Simulation summary

As measured, SnO2 (P42/mnm) has a volume of 11.92 Å³/atom (diffraction). When stannic oxide (P4₂/nmc) is calculated with SevenNet-0 (machine-learned potential), the volume is 12 Å³ per atom.
When Ba1 Cr3 O6 (C2/m) is calculated with PBE+U, the net moment is 0.8 μB per atom.
When an atomically thin sheet of Ir1 Nb1 S4 is calculated with revPBE, the electron affinity is 4.9 eV.
When PbSnI6 (R3) is calculated with PBE+D3(BJ), the bulk modulus is 12 GPa.
When Al1 Ga1 In1 Sb3 (P3m1) (+2.25% [11̄00] uniaxial strain) is calculated with DFT-PBEsol, the mean transverse strain is -0.579 %.
Measurements on HfO2 (P21/c) find a bulk modulus of 195 GPa (X-ray diffraction under pressure). When monoclinic hafnia is calculated with DFT-PBEsol, the bulk modulus is 196 GPa.
When Mn1 Ni1 O8 P2 (P2₁/m) is calculated with PBE+U, the energy of formation is -2.2 eV per atom.
We ran PBE0@PBE on a sheet of Bi2InSbSe6 and found that its theoretical band gap is 1.9 eV.